| Formula | Space group | Case | Theory | Remark | Result | observed |
|---|---|---|---|---|---|---|
| BaHfAs<sub>2</sub>O<sub>8</sub> | #12 | - | LAK | - | mean electron mass 0.46 m_e | - |
| krypton | #225 | at 1 GPa | rVV10 | - | mean electron mass 0.39 m_e | Kr (solid, Fm-3m) at ambient pressure: electron mass = 0.5 m_e (from Wannier series of methyl iodide impurity, impurity absorption spectra) |
| CsHgNO<sub>3</sub>Cl<sub>2</sub> | #194 | -0.5% biaxial strain in the (10-10) plane | PBEsol | - | mean electron mass 1.01 m_e | - |
| PdAuAg<sub>2</sub>Ga<sub>6</sub> | #3 | - | PBEsol | - | density of states within about 0.2 eV of the Fermi level 0.345 states/eV per atom | - |
| KMg<sub>3</sub>CdP<sub>3</sub> | #25 | - | PET-OMat-S (machine-learned potential) | - | energy of formation -0.54 eV/atom | - |
| ordered In0.2Ga0.2Al0.6Sb | Cm, No. 8 | +0.8% (001) biaxial strain | GAM | - | calculated smallest direct gap 0.200 eV | - |
| U4Te3O4 | I4/mmm | +1.5% uniaxial strain along [001] | PBEsol | - | lattice constant a 3.910 Å; lattice constant c 27.35 Å; density 11.11 g/cm³; mean distance to the nearest neighbour 2.533 Å; shortest distance from U to its first shell of neighbours 2.253 Å; longest distance from U to its first shell of neighbours 2.358 Å | unstrained U4Te3O4 (I4/mmm): a = 4.01, c = 27.54 Å (single crystal, single-crystal X-ray diffraction) |
| SnSbO<sub>4</sub> | #119 | - | MACE-MPA-0 (machine-learned potential) | - | lowest optical phonon at the zone centre (negative if imaginary) 119.3 cm⁻¹ | - |
| Rh<sub>3</sub>Ni | #194 | at 8 GPa | PBEsol | - | net moment 0.57 μB/atom | - |
| InSn2 | I4/mmm | - | r2SCAN | - | density of states within about 0.2 eV of the Fermi level 0.481 states/eV per atom; mean Fermi velocity 12.08 10⁵ m/s | - |
| Fe3GeO4 | I-42m | at 1.5 GPa | OFR2 | not the ground state | net moment 1.50 μB/atom | - |
| Sr<sub>2</sub>HgAsSb | #36 | +1% biaxial strain in the (001) plane | PBEsol | - | energy relative to the unstrained cell 1.405 meV/atom; mean in-plane stress, positive in tension 0.817 GPa | - |
| ReCr<sub>5</sub> | #65 | - | LDA | - | density of states within about 0.2 eV of the Fermi level 0.925 states/eV per atom | - |
| RbCuWO<sub>4</sub> | #82 | +3% biaxial strain in the (001) plane | PBEsol | - | volume 19.3 Å³/atom | - |
| scandium disilicide | #63 | - | r2SCAN-L | - | energy of formation -0.45 eV/atom | - |
| tetragonal triuranium silicide | - | - | PET-OMat-S (machine-learned potential) | - | energy of formation -0.26 eV/atom | formation enthalpy = -105 kJ/mol (at 298 K, by calorimetry) |
| Zr<sub>2</sub>Pt<sub>2</sub>GaBi | #122 | - | PBEsol | - | energy of formation -0.88 eV/atom | - |
| Ti<sub>2</sub>Ir<sub>2</sub>Co<sub>2</sub>MgGa | #115 | - | PBEsol | - | energy of formation -0.57 eV/atom | - |
| Co<sub>7</sub>Pt | #225 | +3% biaxial strain in the (001) plane, other dimensions held | LDA | - | net moment 1.48 μB/atom | - |
| ZrIr<sub>2</sub>Co | #123 | -3.6% biaxial strain in the (100) plane, other dimensions held | mBEEF | - | calculated band gap 0.00 eV | - |
| VTaS4 | P-1 | - | MACE-MPA-0 (machine-learned potential) | - | transverse speed of sound in a polycrystal 2.848 km/s; elastic Debye temperature 352.0 K | - |
| TaWAl<sub>10</sub> | #149 | - | EAM (force field) | - | volume 16.9 Å³/atom | - |
| C<sub>24</sub>H<sub>15</sub>NF<sub>6</sub>O<sub>8</sub>S<sub>8</sub> | #2 | - | HSE06+D3(BJ) | - | calculated smallest direct gap 0.787 eV | - |
| C<sub>32</sub>H<sub>34</sub>N<sub>2</sub>O<sub>2</sub>S<sub>2</sub> | #2 | at 4.5 GPa | HSE06+D3(BJ) | doubtful | hole mass (harmonic mean over directions) 4.742 m_e | - |
| Ba<sub>4</sub>Hf<sub>3</sub>O<sub>10</sub> | #139 | -2% uniaxial strain along [001] | HSE06 | - | calculated band gap 5.07 eV | - |
| W<sub>2</sub>Pt<sub>4</sub>Ni<sub>3</sub> | #12 | +2.4% uniaxial strain along [100], other dimensions held | r2SCAN | - | mean distance to the nearest neighbour 2.612 Å; shortest distance from Pt to its first shell of neighbours 2.602 Å; longest distance from Pt to its first shell of neighbours 2.833 Å | - |
| Ge<sub>2</sub>BiO<sub>3</sub> | #12 | - | r2SCAN+rVV10 | - | mean distance from the Ge site to its first shell of neighbours 1.851 Å | - |
| La<sub>2</sub>Ir<sub>3</sub>CuTl<sub>4</sub> | #115 | - | HSE06 | - | volume 22.8 Å³/atom | - |
| TiNb<sub>3</sub>CN<sub>3</sub> | #156 | -2.4% uniaxial strain along [11-20] | r2SCAN | - | lattice constant a 3.038 Å; lattice constant c 10.79 Å; density 7.431 g/cm³; mean distance to the nearest neighbour 2.172 Å; shortest distance from Nb to its first shell of neighbours 2.170 Å; longest distance from Nb to its first shell of neighbours 2.299 Å | - |
| YMn2SnSi | I4mm | - | MACE-MPA-0 (machine-learned potential) | not the ground state | bulk modulus 81 GPa | - |
| NiBiF5 | C2/c | spins up-up-down-down | PBEsol | - | largest spin moment on one atom 1.648 μB; energy relative to the parallel start -21.65 meV per Ni atom | - |
| Nb<sub>2</sub>Zr<sub>2</sub>CN<sub>3</sub> | #166 | - | PET-MAD-S 1.6 (machine-learned potential) | - | energy of formation -1.38 eV/atom | - |